First-principles data

Hf3Nb2Te10 [P-3m1, No. 164] was studied in PBE+D3(BJ), where its formation energy equals -0.64 eV/atom. Within DFT-r2SCAN, Sc2InGaO6 [Cm, No. 8] (remark: doubtful) is found to have a hole mass (harmonic mean over directions) of 1.640 m_e. Within MACE-MPA-0 (machine-learned potential), Eu4Ag3InAs4 [P-6m2, No. 187] (at 1.5 GPa) is found to have a volume of 24.3 Å³/atom. Within DFT-r2SCAN, β-NaFeO2-type magnesium silicon nitride is found to have a hole mass (harmonic mean over directions) of 1.411 m_e. Within PET-OMAD-S (machine-learned potential), Mn3Ir [P6_3/mmc, No. 194] (+0.8% biaxial strain parallel to (11-20)) is found to have a volume of 11.4 Å³/atom. Fe3Ni4Hg [Pmmm, No. 47] (+0.8% biaxial strain parallel to (001)) was studied in PET-OMat-S (machine-learned potential), where its energy relative to the unstrained cell equals 0.815 meV/atom and its mean in-plane stress, positive in tension equals 1.297 GPa. HfSiO4 (hafnium(IV) silicate) [P-42_1m, No. 113] was studied in WC, where its electron effective mass equals 1.49 m_e. rock-salt HfN [Fm-3m] was studied in DFT-PBE (remark: without LO-TO splitting), where its highest zone-center phonon equals 486 cm-1. In the lab, Mn3SnN (Pm-3m) shows an ordered moment of 2.5 μB (powder, for Mn, 250 K, neutron diffraction). Within PW91, Mn3SnN [R-3m, No. 166] is found to have a density of states within about 0.4 eV of the Fermi level of 0.696 states/eV per atom and a largest spin moment on one atom of 2.475 μB. Within DFT (LDA), Bi2AuAlSe5 [P3m1, No. 156] (remark: doubtful: it includes the strain energy of another functional's geometry) is found to have a formation energy of -0.31 eV/atom. In4Ga4Se6TeS [Amm2, No. 38] was studied in DFT-PBE, where its lattice constant a equals 6.430 Å, its lattice constant b equals 11.61 Å, its lattice constant c equals 11.63 Å, its density equals 5.250 g/cm³, its mean distance to the nearest neighbour equals 2.629 Å and its shortest distance from S to its first shell of neighbours equals 2.333 Å. Sc3BiO6 [R3, No. 146] was studied in revPBE, where its hole mass (harmonic mean over directions) equals 8.238 m_e.